| Crystal | Space group | System | Functional | Remark | Result | lab value |
|---|---|---|---|---|---|---|
| CuBa2O2ClBr | I4mm | - | PBEsol | - | near-Fermi-level density of states (DOS, window half-width ≈ 0.2 eV) 0.133 states/eV per atom | - |
| AlIn4As3Sb2 | Imm2 | - | HSE06 | - | volume per atom 29.8 A^3/atom | - |
| Au3Cu5Co2Fe2 | Cm | on the lattice of Fe2Co2Ni5Au3 | HSE06 | - | net magnetization 0.86 μB/atom | - |
| copper chromate | Cmcm | +1.6% uniaxial strain along [100] | r2SCAN | doubtful: this method may have relaxed the cell to another structure than the given one | lattice constant a 5.597 Å; cell parameter along the b axis 8.019 Å; lattice parameter c 6.232 Å; crystal density 4.264 g/cm^3 | CuCrO4 (CrVO4 structure type, orthorhombic, Cmcm): a = 5.439, b = 8.972, c = 5.89 Å (300 K, Cmcm setting, x-ray powder diffraction, on the paper's own axes) |